Computed values

compound & symmetry & system & theory & remark & result & experimental value \\
\hline
TiHf₃C₂N₂ & P-6m2, #187 & - & SevenNet-l3i5 (machine-learned potential) & - & lowest optical phonon frequency at Γ (imaginary shown as negative) 79.73 cm-1 & - \\
Be₅CdS₅Se & P3m1, #156 & - & GGA-PBEsol & - & K0 84 GPa & - \\
SiSSe & C2/m, #12 & at 3 GPa & PET-OMat-S+D3(BJ) (machine-learned potential) & - & mean atomic volume 22.1 Å3/atom & - \\
AgCo2Al3 & P4/mmm & - & HISS & - & lowest optical phonon frequency at Γ (imaginary shown as negative) 70.72 cm-1 & - \\
Hf₂Pt₂GeSn & R3m, #160 & - & r²SCAN & - & mass per unit volume 12.79 g/cm3; average distance from each atom to its closest neighbor 2.664 Å; cell length a 4.414 Å; lattice parameter c 21.66 Å; mean distance between the Hf site and its first-shell neighbors 2.885 Å & - \\
greenockite (CdS) & - & -2% uniaxial strain along [0001] & HLE17 & - & calculated Eg 2.24 eV & unstrained CdS (wurtzite, P63mc): band gap 2.45 eV \\
InSb₂ & P-3m1, #164 & - & r²SCAN & - & mass per unit volume 6.859 g/cm3; average distance from each atom to its closest neighbor 3.064 Å; cell length a 4.292 Å; lattice parameter c 5.438 Å; average distance from the In site to its 6 nearest neighbors 3.076 Å & - \\
BiSbAs2 & R3m & - & r²SCAN+rVV10 & doubtful & Fermi-surface average of vF 4.937 10⁵ m/s & - \\
CrB-type NbB & - & -1.6% biaxial strain in the (001) plane & GGA-PBEsol & - & mean atomic volume 11.0 Å3/atom & unstrained NbB (Cmcm): volume 11.39 Å³/atom (diffraction) \\
Cd₄SnSe₄Te & R3m, #160 & - & N12 & - & calculated Eg 0.00 eV & - \\
SrAu6F8 & R-3 & - & r²SCAN+D3(BJ) & doubtful: it includes the strain energy of another functional's geometry & ΔEf -1.21 eV atom⁻¹ & - \\
Ti₂GeN & P6₃/mmc, #194 & - & HSE03+SOC & - & mean atomic volume 12.6 Å3/atom & - \\
Al₃InPSb₃ & R3m, #160 & -2% uniaxial strain along [11-20] & AM05 & - & E(ε) − E(0) 2.929 meV/atom; axial stress under uniaxial loading (tensile positive) -1.655 GPa & - \\
TiCdLiNaO₄ & I-4, #82 & +1.5% biaxial strain in the (001) plane & GGA-PBEsol & - & mean atomic volume 13.3 Å3/atom & - \\
WC-type MoP & - & +3.6% shear strain between [11-20] and [0001] & PET-OMAD-S (machine-learned potential) & without LO-TO splitting & ω_max(Γ) 433 cm-1 & unstrained MoP (P-6m2): highest zone-centre phonon 409 cm⁻¹ (single crystal, Raman at room temperature) \\
SnZrCa₂N₄ & P2/m, #10 & - & GGA-PBEsol & - & K0 160 GPa & - \\
In₂La₆NO & Fm-3m, #225 & - & HSE & - & calculated Eg 0.00 eV & - \\
C₅Ge₃Si₂ & R3m, #160 & - & LDA & - & near-Fermi-level density of states (DOS, window half-width ≈ 0.2 eV) 0.169 states/eV per atom & - \\
Ga₃Rh₂Y & P6/mmm, #191 & - & MS0 & - & near-Fermi-level density of states (DOS, window half-width ≈ 0.2 eV) 0.528 states/eV per atom & - \\
ZnCd₃Ca₂O₆ & C2, #5 & - & GGA-PBEsol & - & lowest optical phonon frequency at Γ (imaginary shown as negative) 61.81 cm-1 & - \\
MgTl2Cl4 & C2/m & - & HSE & - & calculated Eg 4.17 eV & - \\
TiGe₃N₄O₂ & P1, #1 & - & GGA-PBEsol & doubtful & effective mass of electrons 3.75 m₀ & - \\
InAl3P2As2 & P-4m2 & -1% uniaxial strain along [110] & GGA-PBEsol & - & lowest optical phonon frequency at Γ (imaginary shown as negative) 56.19 cm-1; κl,avg (300 K) 15.88 W/m-K; phonon thermal conductivity perpendicular to the c-axis at 300 K 19.02 W/m-K; κph ∥ c at 300 K 9.599 W/m-K; mean phonon thermal conductivity κph at 300 K, excluding phonon-isotope scattering 15.89 W/m-K & - \\
Al₃GaN₃As & Pm, #6 & +0.8% uniaxial strain along [100] & r²SCAN & - & cell length a 5.412 Å; b-axis lattice constant 3.318 Å; lattice parameter c 5.879 Å; mass per unit volume 4.209 g/cm3; average distance from each atom to its closest neighbor 1.967 Å; min. N–1NN distance 1.861 Å & - \\
SnHf₃O₈ & P-43m, #215 & - & r²SCAN & - & lowest optical phonon frequency at Γ (imaginary shown as negative) 111.9 cm-1 & - \\
L12 Mn₃Ge & Pm-3m, #221 & -1% biaxial strain in the (001) plane & PBEsol+SOC & - & magnetic moment per atom 1.77 μB per atom & unstrained Mn3Ge (D0_22, I4/mmm): saturation moment per atom 0.23 μB (298 K, composition Mn3.4Ge) \\
AlB₃As₄ & Cm, #8 & - & r²SCAN & - & mean bond length at the As site for 4-fold coordination 2.183 Å & - \\
face-centered cubic Ir & - & - & HSE & - & calculated Eg 0.00 eV & band gap 0 eV (fcc, a metal, no gap) \\
ZnCd₂MgSSe₃ & Pm, #6 & - & optB88-vdW & - & mean atomic volume 26.2 Å3/atom & - \\
ZnPbTe₂ & P-4m2, #115 & - & WC & doubtful: the gap is so narrow that the bands may be inverted & orientationally averaged effective hole mass (harmonic average) 0.462 m₀ & - \\
Lu2GaTe & R-3m & - & GGA-PBEsol & - & near-Fermi-level density of states (DOS, window half-width ≈ 0.2 eV) 0.338 states/eV per atom; Fermi-surface average of vF 6.151 10⁵ m/s; Hill-averaged shear modulus GH 32.22 GPa; Hill-averaged Young's modulus 83.25 GPa; C11 102.3 GPa; C12 37.52 GPa & - \\
LiTeO3F & C2/m & - & HSE06+D3(BJ) & - & calculated minimum direct energy gap 4.507 eV; Hill-averaged shear modulus GH 12.93 GPa; Hill-averaged Young's modulus 32.29 GPa; Poisson's ratio (Voigt–Reuss–Hill average) 0.249 & - \\